DFT results

NaLi₂H₃ (sodium lithium hydride) in P3̄m1, +2% [112̄0] uniaxial strain
functional: GW (G0W0 from PBE)
calculated energy gap: 5.72 eV

Pb₂FeNbO₆ (lead iron niobium oxide) in P4/mmm, -1% (100) biaxial strain
functional: DFT-PBE
net spin moment: 0.40 μ_B/atom

PbAlGeH in P3m1, +1.5% [0001] uniaxial strain
functional: PBE+SOC
DOS within ~0.2 eV of E_F: 0.139 states/eV per atom

zinc blende ZnS, -1% (001) biaxial strain
functional: Stillinger-Weber (force field)
V/N: 19.6 Å^3/atom
expt.: unstrained ZnS (F-43m): volume 19.09 Å³/atom (diffraction)